Benchmark for UAuSb2 (P4/nmm)

Lattice constant c
- expt.: 9.831 Å
- calculated, GGA-PBEsol: 9.644 Å

Net moment
- expt.: 0.2 μB (saturation moment per atom, 1.9 K, spontaneous magnetization)
- calculated, r²SCAN+SOC: 0 μB/atom
- calculated, rVV10: 0 μB/atom
- calculated, GGA-PBEsol: 0 μB/atom
- calculated, HSE06 hybrid DFT: 0 μB/atom
- calculated, r2SCAN meta-GGA: 0 μB/atom
- calculated, HSEsol: 0 μB/atom
- calculated, SOGGA: 0 μB/atom

Lattice constant a
- expt.: 4.375 Å
- calculated, GGA-PBEsol: 4.346 Å